{"formula": "BaSn3", "sg": "P63/mmc, #194", "xc": "DFT (r2SCAN)", "volume [Å³ per atom]": 32.3, "measured": "volume = 30.93 Å³/atom (120 K, diffraction)"}
{"formula": "O3-NaScO2", "xc": "DFT (PBEsol)", "formation energy [eV per atom]": -2.92}